formula; space group; case; method; remark; result; lab value
GaIn3SSe3; P3m1; -1.6% biaxial strain parallel to (0001); GW (G₀W₀@PBEsol); -; theoretical energy band gap 1.36 eV; -
GeOS4Ti3; P-6m2; at the lattice parameters of V3GeS4O; PBEsol; -; electronic density of states near the Fermi level (within about 0.2 eV) 0.636 states/eV per atom; -
Pt-Ga-Bi compound Pt2GaBi; Pmmn; (001)-plane biaxial strain: -3%, cell clamped out of plane; PBE; -; theoretical energy band gap 0.00 eV; -
ordered SnS1.5Se0.5; P3m1; -; r2SCAN+rVV10; -; harmonic average of the effective mass of holes over crystal directions 0.594 m0; -
AlB2Ga3N6; P3m1; -; rev-vdW-DF2; -; "a 2.941 Å; cell length c 15.60 Å; ρ_calc 4.858 g/cm3; mean nearest-neighbor separation 1.802 Å"; -
ordered Sn0.5Ge0.25Si0.25; Pmm2; -; SCAN; doubtful; electronic density of states near the Fermi level (within about 0.2 eV) 0.043 states/eV per atom; -
Gd-Au-In compound Gd2Au3In5; P-4m2; -; PBE+U; -; largest on-site spin moment 6.960 μB; -
ordered CdS0.75Se0.25; R3m; +1% biaxial strain parallel to (0001); PBE+D3(BJ); -; harmonic average of the effective mass of holes over crystal directions 0.304 m0; -
ordered Al0.5Ga0.5N; P-6m2; -; PBE+D3(BJ); -; volume 15.1 Å^3/atom; -
Ni2PtPd; C2/m; -3% biaxial strain in the (001) plane; SevenNet-0 (machine-learned potential); -; "strain energy 18.38 meV per atom; mean biaxial stress (tension positive) -7.663 GPa"; -
sodium indium tungsten oxide NaInW2O8; P2/c; ordered P2/c structure with 0% unlike-atom pairs; MACE-MPA-0 (machine-learned potential); -; volume 13.1 Å^3/atom; NaInW2O8 (P2/c): volume = 12.27 Å³/atom (diffraction)
CKNO; R3m; -; PBEsol; -; heat of formation -1.02 eV atom⁻¹; -
NbFeZn2; P4/mmm; -; PBEsol; -; magnetization M 0.60 μB/atom; -
Sb4S3SeTe2; -; sheet, +4% uniaxial strain along a shortest lattice vector, other dimensions held; PW91; doubtful; E_vac − E_VBM 5.38 eV; -
gallium aluminum tungsten oxide GaAlWO6; P-421m; -; PET-MAD-S 1.6 (machine-learned potential); without LO-TO splitting; maximum zone-center phonon frequency (no LO-TO splitting) 869 1/cm; -
ordered Si0.5Ge0.5; Ama2; -; PBEsol; -; longest Si–X distance (X = first-shell neighbor) 2.426 Å; -
cesium silver bismuth bromide Cs2AgBiBr6; P4/mmm; ordered P4/mmm structure with 67% unlike-atom pairs; SevenNet-0+D3(BJ) (machine-learned potential); -; energy relative to the Fm-3m ordering 27.73 meV per atom; -
ordered ZnS0.6Se0.4; R3m; -1.5% biaxial strain parallel to (10-10); Stillinger-Weber (force field); -; "strain energy 3.932 meV per atom; mean biaxial stress (tension positive) -2.039 GPa"; -
BiPS4; I-4; at the lattice parameters of InPS4; LDA; -; "C11 56.12 GPa; C12 40.70 GPa; C13 39.63 GPa; C33 32.98 GPa"; -
CNb2Si; R-3m; -; r2SCAN; -; "electronic density of states near the Fermi level (within about 0.2 eV) 0.594 states/eV per atom; ⟨vF⟩ 4.605 10⁵ m/s"; -
wurtzite GaP; -; -; PBEsol; -; volume 20.4 Å^3/atom; GaP (F-43m): volume = 20.24 Å³/atom (diffraction)
Ge2Sc2Te5; P-3m1; -; rev-vdW-DF2; -; "a 4.168 Å; cell length c 17.06 Å; ρ_calc 5.648 g/cm3; mean nearest-neighbor separation 2.915 Å; shortest Ge–neighbor distance in the first coordination shell 2.962 Å; longest Ge–X distance (X = first-shell neighbor) 2.991 Å"; -
PtS3Se3Sn2; Cm; -; optB88-vdW; -; theoretical energy band gap 0.64 eV; -
tantalum niobium vanadium nitride TaNb2V2N5; R3m; -; PBEsol; doubtful: it includes the strain energy of another functional's geometry; heat of formation -1.09 eV atom⁻¹; -